Calculations on NbCuLi2S4 (I-4) with r²SCAN yield an atomic volume of 21 Å^3/atom.

Calculations on ordered Sr0.5Ca0.5S (Fd-3m) with r²SCAN yield an atomic volume of 25 Å^3/atom.

Calculations on Ru2CaO5 (Pnma) with HSE yield an atomic volume of 11 Å^3/atom.

Calculations on Zn5Ta3Ba (P-6m2) with r²SCAN yield an atomic volume of 20 Å^3/atom.

Calculations on Mo3InN5 (P3m1) with r²SCAN yield an atomic volume of 11 Å^3/atom.

Calculations on Nb2GaAgS5 (Pmmm) with r2SCAN+rVV10 yield an atomic volume of 19 Å^3/atom.

With r²SCAN, we obtain for TaLaSr2O6 (P21) an atomic volume of 15 Å^3/atom.

With r2SCAN+rVV10, we obtain for AlSb (aluminum antimonide) an atomic volume of 29 Å^3/atom. In experiments on it, the volume is 28.86 Å³/atom (diffraction).